crystal; space group; case; theory; remark; computed smallest direct gap [eV]; experimental value
Ce2ZrO6; Immm, #71; -; HSE03; -; 3.317; -
w-BN; P6_3mc, #186; uniaxial strain ∥ [11-20]: +1.5%; HSE06@PBE; -; 9.832; BN (hexagonal (layered), P63/mmc): smallest direct gap 6.42 eV (film, 300 K, photocurrent excitation spectroscopy)
MgZnO2; Cm; -; HSE06@PBE; -; 3.706; MgZnO2 (alloy, P63mc): band gap 4.5 eV (film)
HfZrGe2O8; I-4, #82; under 2.5 GPa pressure; GGA-PBE; -; 4.014; -
GaAlO3; R3c, #161; -; DFT-LDA; -; 3.884; GaAlO3 (alloy, R-3c): band gap 6.45 eV (film, XPS energy-loss onset)
Mo2S2TeSe; P3m1, #156; -; HSE06@PBE; -; 1.493; -
spinel Si3N4; -; -1.2% equibiaxial strain in (001); HSE06@PBE; -; 4.686; unstrained Si3N4 (Fd-3m): band gap 4.85 eV (powder, soft X-ray emission and absorption)
CaCu2O2; I4_1/amd, #141; +2.25% [110]/[001] shear strain; GGA-PBE; doubtful: the cell may not be fully relaxed; 1.511; -
TlAlO2; Fd-3m, #227; keeping the KAlO2 lattice; HSE06@PBE; -; 3.762; -
Al2BiSe4; P4/nnc, #126; keeping the Ga2BiSe4 lattice; HSEsol; -; 3.014; -
WMoS4; -; 2D form; HSE06@PBE; -; 2.372; -
cubic AlN; F-43m, #216; +1% equibiaxial strain in (111); GW (G0W0@PBE); -; 5.511; AlN (F-43m): smallest direct gap 5.93 eV (film, spectroscopic ellipsometry)
MoSSe; P-6m2; -; rVV10; -; 0.878; -
MgZn3Te4; I-42m, #121; uniaxial strain ∥ [110]: -0.8%; HSE06@PBE; -; 2.305; unstrained MgZn3Te4 (alloy, F-43m): band gap 2.4 eV (UV-vis-NIR transmittance)
WMoSe4; P-6m2, #187; -; WC; -; 1.182; WMoSe4 (alloy, P63/mmc): smallest direct gap 1.56 eV (optical absorption at room temperature)
cubic BaZrO3; -; under 6 GPa pressure; PBE0@PBE; -; 6.002; BaZrO3 (cubic perovskite, Pm-3m) at ambient pressure: smallest direct gap 4.89 eV (UV-visible transmittance)
Ba3HfSn2O9; P4/mmm, #123; -; rSCAN; -; 2.610; -
SnZnO2; P2_1/m, #11; -; PBE+D3(BJ); doubtful; 1.596; -
Zn3InGaO6; R3m, #160; uniaxial strain ∥ [0001]: +1%; GGA-PBE; -; 0.912; -
K2ClBr; R-3m, #166; -; WC; -; 4.572; -
Al3GaSb4; P-43m, #215; -; PBEsol0; -; 2.086; -
Zn4SSe2Te; Pmm2; +2% uniaxial strain along [100], other dimensions held; HSE03; -; 1.841; -
YTaO4; P-4m2, #115; under 4 GPa pressure; GW (G0W0@LDA); -; 4.466; YTaO4 (C2/c) at ambient pressure: band gap 5.0 eV (transmittance)
PbZnSSe; R3m, #160; -; WC; -; 1.558; -
GaAlN2; P3m1, #156; uniaxial [1-100] strain of -1.5%, laterally clamped; LAK; -; 3.690; -
CaZn2P2; P-3m1, #164; -; GW (G0W0@LDA); -; 1.841; -
LiOH; R3m, #160; uniaxial [0001] strain of -4.5%, laterally clamped; HSE03; -; 6.611; -
InGaS2; -; 2D form, keeping the InGaSe2 lattice; HSEsol; -; 1.847; -
wurtzite CuI; P6_3mc, #186; uniaxial strain ∥ [0001]: +2%; GGA-PBE; -; 1.100; unstrained CuI (γ, F-43m): band gap 3.1 eV (direct)
InBiO4; Cmcm, #63; -; GGA-PBE; doubtful: the gap is so narrow that the bands may be crossed or inverted; 0.151; -
Al3B5N8; Cm; +2% uniaxial strain along [100], other dimensions held; GGA-PBEsol; -; 3.158; -
Hf4SO7; P1, #1; uniaxial strain ∥ [010]: +2%; HSE06@PBE; -; 4.771; -